Neutral sulfur on the selenium site (S(Se)) (next to 4 Zn) in Cd2Zn3S2Se3 (Cm) (30-site supercell) was studied in AM05, where its calculated widest gap in the density of states around E_F equals 0.731 eV and its calculated electronic gap between occupied and empty levels equals 0.731 eV. Within optB86b-vdW, a lead dopant on a copper site (Pb(Cu)) in wurtzite-stannite MgCu2SiSe4 (sublattice concentration 1/8) is found to have a calculated widest gap in the density of states around E_F of 0.819 eV and a calculated electronic gap between occupied and empty levels of 0.000 eV. A neutral vacant lead site (Va(Pb)) in UPb2TeO8 (P2_1/c) (24-site supercell) was studied in HSE06, where its calculated widest gap in the density of states around E_F equals 1.705 eV and its calculated electronic gap between occupied and empty levels equals 1.705 eV. Within optB86b-vdW, NiAs-type magnesium telluride (P6_3/mmc) is found to have a calculated widest gap in the density of states around E_F of 0.892 eV and a calculated electronic gap between occupied and empty levels of 0.892 eV. In experiments on MgTe (F-43m), the band gap is 3.67 eV (2 K). In2Al4As3Sb3 (P3m1) was studied in r2SCAN+D3(BJ)-ATM, where its calculated widest gap in the density of states around E_F equals 0.252 eV and its calculated electronic gap between occupied and empty levels equals 0.252 eV. Within HSE06, KZn2BO3Br2 (R32) is found to have a calculated widest gap in the density of states around E_F of 5.429 eV and a calculated electronic gap between occupied and empty levels of 5.429 eV. In the lab, it shows an optical gap of 5.93 eV (UV absorption). A neutral potassium self-interstitial (K(i)) in KAlS2 (C2) (32-site supercell) was studied in BLYP (remark: doubtful: the moment doesn't fit the electron count, so bands are partly filled on this k-mesh), where its calculated widest gap in the density of states around E_F equals 3.106 eV and its calculated electronic gap between occupied and empty levels equals 0.000 eV. MgZn2S2Se (Cm) was studied in evGW@r2SCAN, where its calculated widest gap in the density of states around E_F equals 3.880 eV and its calculated electronic gap between occupied and empty levels equals 3.880 eV.